PET-OMat-S (machine-learned potential) gives TiSi7C8 (P3m1) (-4.5% biaxial strain in the (0001) plane, other dimensions held) an elastic strain energy of 81.58 meV/atom and a mean in-plane stress σ_∥ (positive = tensile) of -29.54 GPa.

MACE-MPA-0 (machine-learned potential) predicts that tetragonal Nb5Co11 (P4mm, no. 99) has an average volume per atom of 12.8 Å^3/atom.

GFN1-xTB (tight binding) gives an ultrathin sheet of WMoS4 (biaxially strained in plane by +1.5%) a hole conductivity effective mass (directional harmonic mean) of 1.021 m₀, an elastic strain energy of 5.089 meV/atom and a mean in-plane 2D stress (positive = tensile) of 1.740 N/m.

DFT-PBEsol gives monoclinic TiSiN2O (Cc, no. 9) an average volume per atom of 14.1 Å^3/atom.

DFT (LDA) gives an ultrathin sheet of TiCl3 (same cell size and shape as AlCl3) a magnetic moment per atom of 0.25 μB/atom.

DFT-PBE predicts that L10 PtZn (+2% isotropic strain within the (001) plane) has an out-of-plane strain ε_⊥ for the (001) orientation of -2.938 %.

In the lab, unstrained Ag2O (Pn-3m) shows a band gap of 1.2 eV (approximate value). DFT-HSE06 predicts that cubic Ag2O (Fm-3m, no. 225) (same cell size and shape as Na2O) has a calculated energy band gap of 0.00 eV.

DFT-PBEsol gives tetragonal HfZrGe2O8 (I-4, no. 82) (-2% isotropic strain within the (001) plane) an elastic strain energy of 12.76 meV/atom and a mean in-plane stress σ_∥ (positive = tensile) of -10.01 GPa.

EAM (force field) gives W2Mo (P-3m1) (-1.5% biaxial strain in the (0001) plane) (remark: without LO-TO splitting) a highest Γ-point phonon frequency of 255 cm^-1.

PET-OMat-S (machine-learned potential) gives trigonal InAlSb2 (P3m1, no. 156) an average volume per atom of 33.3 Å^3/atom.

DFT-r2SCAN gives cubic TiSiO4 (F-43m, no. 216) (pressure: 5 GPa) (remark: doubtful) a hole conductivity effective mass (directional harmonic mean) of 1.632 m₀.

MS2 gives a sheet of MoReS2Se2 a density of states N(E) averaged over approximately E_F ± 0.2 eV of 0.500 states/eV per atom.

SevenNet-l3i5 (machine-learned potential) gives monoclinic Pb2GeSiO8 (C2/m, no. 12) a B_0 of 147 GPa.

DFT-r2SCAN gives rhombohedral PbSb2O6 (R-3m, no. 166) an effective mass of electrons of 2.73 m₀.

DFT-PBE predicts that tetragonal PtNiAl2 (P4/mmm, no. 123) (under +3.38% shear between [010] and [001]) has a calculated energy band gap of 0.00 eV.

DFT-PBE predicts that tetragonal LaYGa2O6 (P4/mmm, no. 123) (remark: doubtful: it includes the strain energy of another functional's geometry) has a ΔE_f of -2.62 eV atom⁻¹.

MACE-MPA-0 (machine-learned potential) gives InAlPAs (Pmm2) a B_0 of 73 GPa.

Measurements on AgGaS2 (I-42d) find a density of 4.72 g/cm³ (chalcopyrite, X-ray) and a = 5.754, c = 10.295 Å (diffraction). DFT-PBE predicts that chalcopyrite AgGaS2 (I-42d) has a crystal density of 4.492 g cm⁻³, a mean nearest-neighbor separation of 2.390 Å, a lattice parameter a of 5.784 Å, a c-axis length of 10.68 Å and an avg. NN distance at the S site (4 neighbors) of 2.447 Å.

EAM (force field) predicts that trigonal NiMoAl10 (P312, no. 149) (-0.5% isotropic strain within the (0001) plane) has an elastic strain energy of 0.378 meV/atom and a mean in-plane stress σ_∥ (positive = tensile) of -0.764 GPa.

PET-OMAD-S (machine-learned potential) gives Li2AuAgSn2 (P-6m2) a ΔE_f of -0.36 eV atom⁻¹.

HSE06@PBE gives an ultrathin sheet of Bi2Se3 a calculated energy band gap of 1.40 eV.

DFT-PBE gives CoPd4C (P21/c) a ΔE_f of 0.17 eV atom⁻¹.

GW (G0W0 from PBE) gives tetragonal NaMgAs (P4/nmm, no. 129) (uniaxially strained by +1.5% along [001]) a calculated lowest direct bandgap of 1.664 eV.

DFT-PBEsol predicts that an ultrathin sheet of Ge2PbC3 (biaxially strained in plane by +4.8%) has a density of states N(E) averaged over approximately E_F ± 0.2 eV of 0.153 states/eV per atom, an elastic strain energy of 59.77 meV/atom and a mean in-plane 2D stress (positive = tensile) of 14.43 N/m.

PET-OMat-S (machine-learned potential) predicts that monoclinic Ag3CuPd2Sn2 (Pm, no. 6) has a B_0 of 101 GPa.

r2SCAN+D3(BJ)-ATM gives monoclinic TaVSe5 (Pm, no. 6) a magnetic moment per atom of 0.07 μB/atom.

PET-OMat-S+D3(BJ) (machine-learned potential) gives beta-Si3N4 (P63/m) (+2% biaxial strain in the (10-10) plane) an elastic strain energy of 11.86 meV/atom and a mean in-plane stress σ_∥ (positive = tensile) of 8.865 GPa.

TPSS gives monoclinic Ti2V2Si3Pd (Pm, no. 6) a density of states N(E) averaged over approximately E_F ± 0.2 eV of 0.724 states/eV per atom.

Experimentally, unstrained BN (cubic, F-43m) has a band gap of 6.5 eV. GW (G0W0 from LDA) predicts that zinc blende BN ((001)-plane biaxial strain: +2%, cell clamped out of plane) has a calculated energy band gap of 5.89 eV.

DFT (LDA) gives rhombohedral Ti2Nb2VN5 (R3m, no. 160) ((0001)-plane biaxial strain: +1.5%, cell clamped out of plane) a density of states N(E) averaged over approximately E_F ± 0.2 eV of 0.498 states/eV per atom, an elastic strain energy of 9.474 meV/atom and a mean in-plane stress σ_∥ (positive = tensile) of 10.61 GPa.

DFT-PBE predicts that tetragonal Pb2ZrTiO6 (P4mm, no. 99) (remark: doubtful) has an effective mass of electrons of 1.05 m₀.

DFT-PBEsol gives L12 NbRu3 a density of states N(E) averaged over approximately E_F ± 0.2 eV of 1.093 states/eV per atom and a mean magnitude of the group velocity on the Fermi surface of 4.962 10⁵ m/s.